compound; space group; method; remark; result; observed
Pt2AuGa4; #12; DFT-r2SCAN; -; volume per atom 17.6 Å³/atom; -
Cu2HfCl6; C2/c; r²SCAN+rVV10; -; "mean Bader atomic volume of copper 17.5 Å³; mean Bader atomic volume of hafnium 11.8 Å³; mean Bader atomic volume of chlorine 29.1 Å³"; -
CaRh2Ge2; #139; DFT-r2SCAN; metallic, and in good metals electrons carry most of the heat; "electronic thermal conductivity from the Wiedemann–Franz law at 300 K 56 W/m·K; Pugh's ratio B/G 1.78; longitudinal speed of sound 5.20 km s⁻¹; vt 2.95 km s⁻¹; vm 3.28 km s⁻¹; TD 373 K; amorphous limit of the lattice thermal conductivity 0.90 W/m·K"; -
Hf6Zn5Ga; #71; DFT-r2SCAN; -; "minimum Hf–Zn interatomic distance 2.81 Å; minimum Hf–Ga interatomic distance 2.85 Å"; -
ScW2Fe9; #166; DFT-r2SCAN; -; "Vzz at the Sc nucleus 2.97 ×10²¹ V/m²; Sc quadrupolar asymmetry parameter ηQ 0.00; unsigned quadrupole coupling constant (QCC) of Sc 15.8 MHz; highest nuclear quadrupole resonance frequency of scandium 3.39 MHz; Vzz at the W nucleus 13.0 ×10²¹ V/m²; W quadrupolar asymmetry parameter ηQ 0.00"; -
Sc2Cu; #62; DFT-r2SCAN; -; "real part of the relative permittivity at 633 nm -1.5; imaginary part of the dielectric function at 633 nm 16"; -
Pd2Ag8Au; #12; DFT-r2SCAN; -; "absorptive part of the interband relative permittivity at 0.5 eV 55; absorptive part of the interband relative permittivity at 0.75 eV 17; absorptive part of the interband relative permittivity at 1 eV 8.6; absorptive part of the interband relative permittivity at 1.25 eV 6.6; absorptive part of the interband relative permittivity at 1.5 eV 8.2; absorptive part of the interband relative permittivity at 2 eV 8.4"; -
Ca3Al5; #63; DFT-r2SCAN; -; "Ca-3d N(EF) per eV per Ca atom 0.25; Al-3p N(EF) per eV per Al atom 0.25"; -
Ni6InSb; #25; DFT-r2SCAN; -; maximum ρλ over the transport axes 15.4 ×10⁻¹⁶ Ω m²; -
ZnIrF6; R-3; DFT-r2SCAN; -; "Pugh's ratio B/G 1.62; longitudinal speed of sound 3.39 km s⁻¹; vt 1.97 km s⁻¹; vm 2.19 km s⁻¹; TD 281 K; amorphous limit of the lattice thermal conductivity 0.76 W/m·K"; -
YPt5Ge2; #71; DFT-r2SCAN; -; "Ge 4p orbital occupancy per atom 2.9; centroid of the occupied Ge 4p PDOS (EF = 0) -5.06 eV"; -
Pt2AuIn2; #71; DFT-r2SCAN; -; "Pt 5d orbital occupancy per atom 9.1; centroid of the occupied Pt 5d PDOS (EF = 0) -3.26 eV; Au 5d orbital occupancy per atom 9.6; centroid of the occupied Au 5d PDOS (EF = 0) -4.80 eV; In 5s orbital occupancy per atom 1.1; centroid of the occupied In 5s PDOS (EF = 0) -6.37 eV"; -
Ca2GaN; Cmcm; DFT-r2SCAN; -; "hyperbolic window width 1.13 eV; ⟨ε2^inter⟩ (800–2500 nm) 18"; -
Cs4Ti3S14; #15; DFT-HSE06; -; "computed Eg^dir 2.28 eV; computed band gap in the presence of spin-orbit coupling 2.28 eV"; -
Fe3Si4; C2/m; DFT-r2SCAN; -; bulk modulus B0 143 GPa; -
CsTlMn2Cl6; #15; r²SCAN+U+rVV10; -; "minimum Mn–Cl interatomic distance 2.32 Å; minimum Tl–Cl interatomic distance 3.08 Å; minimum Cs–Cl interatomic distance 3.45 Å"; -
Sc5InAl4; P4/mmm; DFT-r2SCAN; -; "mean atoms-in-molecules (AIM) charge on Sc 1.28 e; mean atoms-in-molecules (AIM) charge on In -1.23 e; mean atoms-in-molecules (AIM) charge on Al -1.30 e"; -
C8H12Cl2N2O2; #2; r²SCAN+rVV10; -; "me* at 6° from a 2.7 m_0; effective mass of electrons at an angle of 8° to the normal of the ab plane 12 m_0; electron effective mass me* (8° off the b-axis) 19 m_0"; -
Y2MgCu2; #71; DFT-r2SCAN; -; "absorptive part of the interband relative permittivity at 0.5 eV 50; absorptive part of the interband relative permittivity at 0.75 eV 39; absorptive part of the interband relative permittivity at 1 eV 36; absorptive part of the interband relative permittivity at 1.25 eV 27; absorptive part of the interband relative permittivity at 1.5 eV 22; absorptive part of the interband relative permittivity at 2 eV 12"; -
WSe2; #187; DFT-HSE06; -; computed band-gap energy 1.89 eV; WSe2 (P-6m2): optical gap 1.74 eV (film, 1 layer, 0 K, photoluminescence of the neutral exciton)
LaBiCu2O2Se2; #99; r²SCAN shifted to the HSE06 gap; -; "zero-frequency electronic refractive index 3.01; high-frequency relative permittivity 9.05; optical constant n at 589 nm 3.25; static electronic birefringence 0.177; birefringence value (Δn) at λ = 589 nm 0.018; E_onset (direct absorption, α = 1/μm) 1.06 eV"; -
NbRhB3; #63; DFT-r2SCAN; -; "real part of the relative permittivity at 633 nm 4.1; imaginary part of the dielectric function at 633 nm 26"; -
Au5Sn7; #12; DFT-r2SCAN; -; "mean atoms-in-molecules (AIM) charge on Au -0.89 e; mean atoms-in-molecules (AIM) charge on Sn 0.63 e"; -
RbGdSe2; #166; r²SCAN+rVV10; -; mean combined spin moment of each Gd atom and the polarization it induces 7 Bohr magnetons; -